DFT results

| Crystal | Symmetry | Case | Functional | Remark | Highest-frequency Γ mode without LO–TO splitting [cm-1] | experiment |
|---|---|---|---|---|---|---|
| rhombohedral Ga<sub>4</sub>AlPAs<sub>4</sub> | R3m | -1.5% equibiaxial strain in (0001) | HSE06 | without LO-TO splitting | 445 | - |
| L12 Pt3Sn | Pm-3m | +1% biaxial strain in the (111) plane | PBEsol | without LO-TO splitting | 173 | - |
| SrCa4CdSe6 | C2/m | -3.6% biaxial strain in the (010) plane | r2SCAN | without LO-TO splitting | 248 | - |
| orthorhombic SnPb<sub>3</sub>C<sub>2</sub>Ge<sub>2</sub> | Pmm2 | +1.6% equibiaxial strain in (001) | r2SCAN | without LO-TO splitting | 445 | - |
| cubic TiTaNbIr | F-43m | -1.5% equibiaxial strain in (001) | r2SCAN | without LO-TO splitting | 266 | - |
| tetragonal Ba<sub>2</sub>PdAgC | P4/mmm | - | PBEsol | without LO-TO splitting | 722 | - |
| orthorhombic SnSiO<sub>4</sub> | Pmn2<sub>1</sub> | - | PBEsol | without LO-TO splitting | 863 | - |
| low quartz (silicon(IV) oxide) | - | at 1.5 GPa | PET-OMAD-S (machine-learned potential) | without LO-TO splitting | 1118 | SiO2 (P3221) at ambient pressure: highest zone-centre phonon = 1157 cm⁻¹ (1.5 K, infrared reflectivity fit) |
| cubic Mg<sub>3</sub>Sr | Fm-3m | - | PBEsol | without LO-TO splitting | 203 | - |
| tetragonal Mn<sub>3</sub>Ge | I4/mmm | - | PBEsol | not the ground state; without LO-TO splitting | 319 | - |
| BaMgAg2In2 | P-3m1 | - | HSE06 | without LO-TO splitting | 178 | - |
| triclinic ScBiS<sub>2</sub> | P1 | - | r2SCAN | without LO-TO splitting | 333 | - |